According to r2SCAN+D3(BJ), nickel(II) telluride (R-3m) (-2% uniaxial strain along [1-100]) has a lattice parameter along the a axis of 3.765 Å, a cell parameter along the c axis of 19.95 Å, a density of 7.477 g cm⁻³, a ⟨dNN⟩ of 2.460 Å, a shortest Te nearest-neighbour distance of 2.460 Å and a maximum distance from Te to its first-shell neighbors of 2.523 Å. Measurements on unstrained NiTe (NiAs type, P63/mmc) find a density of 8.37 g/cm³ (X-ray density, X-ray powder diffraction).
According to HSE06, Cs2TeBr3Cl3 (Cm) (remark: without LO-TO splitting) has a highest-frequency Γ mode without LO–TO splitting of 262 cm-1.
According to r2SCAN+SOC, ZnSiBi2 (I-42d) has a N(E) within ~0.2 eV of EF of 0.067 states/eV per atom.
According to r²SCAN, FrCsAt2 (P4/mmm) (-1.6% biaxial strain in the (001) plane) has a lowest optical phonon frequency at Γ (imaginary shown as negative) of 31.43 cm-1, an average high-frequency dielectric constant of 3.505, a directionally averaged long-wavelength refractive index of 1.872 and a double refraction (ne − no) of 0.001.
At the GGA-PBEsol level, CsKRb2Li4Te4 (I4mm) (remark: doubtful) shows an orientationally averaged effective hole mass (harmonic average) of 0.761 m0.
At the r²SCAN level, Ca2VNi2 (C2/m) shows a N(E) within ~0.4 eV of EF of 0.677 states/eV per atom, a VRH shear modulus G of 24.26 GPa, a modulus of elasticity (Hill average) of 64.57 GPa, a highest Gamma-point phonon wavenumber of the calculated cell of 239.2 cm-1, a maximum spin magnetic moment on a single atom of 2.082 μB and a νH of 0.331.
According to PET-OMat-S (machine-learned potential), TiAgAu (I4mm) has a c11 of 141.4 GPa, a c12 of 145.9 GPa, a c13 of 94.65 GPa, a c33 of 225.7 GPa and a c44 of 64.79 GPa.
At the B1WC level, Rb3NbSeTe3 (R3m) (+1.2% biaxial strain in the (0001) plane) shows a computed energy gap of 2.10 eV.
According to PET-OMat-S (machine-learned potential), MoNiGe (Imma) has a VRH shear modulus G of 83.61 GPa, a modulus of elasticity (Hill average) of 219.5 GPa, a νH of 0.313, a polycrystalline longitudinal sound velocity of 5.701 km s⁻¹, a transverse sound velocity vt of the polycrystalline aggregate of 2.976 km s⁻¹ and a Debye temperature from elastic constants of 418.1 K.
According to DD-PBE0, KNa2POS3 (Cm) (at 0.5 GPa) has a computed energy gap of 5.48 eV.
According to EAM (force field), CoPdNi4 (P3m1) has a lowest optical phonon frequency at Γ (imaginary shown as negative) of 57.77 cm-1.
At the rev-vdW-DF2 level, gamma′-TaCo3 (-0.75% biaxial strain in the (001) plane) shows a volume of 11.7 Å3/atom. When unstrained TaCo3 (Pm-3m) is measured, the volume is 12.36 Å³/atom (diffraction).
At the HSE06 level, TiCoZn (Cmcm) shows a Debye temperature from elastic constants of 422.9 K.
At the r²SCAN level, Ti3ZnC (P63/mmc) shows a phonon-limited in-plane resistivity ρab at 300 K of 124.7 μΩ cm, a phonon-limited resistivity along the c axis at 300 K of 44.83 μΩ cm, a λe-ph of 0.491 and a conduction-electron mean free path at 300 K of 3.927 nm.
According to SevenNet-0 (machine-learned potential), TaPtAl (F-43m) (-3.6% uniaxial strain along [110]) has a volume of 18.5 Å3/atom.
At the BEEF-vdW level, CaLaPt (Cmcm) shows a N(E) within ~0.2 eV of EF of 0.857 states/eV per atom.
According to HSE06, Mg3Y3ZnSi2 (P-62m) has a computed energy gap of 0.00 eV.
At the BEEF-vdW level, Ta5Mo (Cmmm) shows a computed energy gap of 0.00 eV.
At the PET-OMat-S (machine-learned potential) level, Al3As2Sb (P63mc) shows a compression modulus of 59 GPa.
At the SevenNet-l3i5+D3(BJ) (machine-learned potential) level, Cs2AgTlCl2F4 (I4/mmm) shows a highest Gamma-point phonon wavenumber of the calculated cell of 339.6 cm-1.
According to GGA-PBEsol, Li2NaNbSe4 (I-42m) (remark: doubtful) has a static dielectric constant κ of 12.4.
According to r²SCAN, TiTaNbIr (F-43m) (-1.5% biaxial strain in the (001) plane, other dimensions held) (remark: without LO-TO splitting) has a highest-frequency Γ mode without LO–TO splitting of 271 cm-1.
According to SevenNet-l3i5 (machine-learned potential), La2Ni3Ga (P-6m2) has a volume of 20.2 Å3/atom.
At the LDA+U level, GdHBr2 (P63/mmc) shows an orientationally averaged effective hole mass (harmonic average) of 0.830 m0 and a maximum spin magnetic moment on a single atom of 6.884 μB.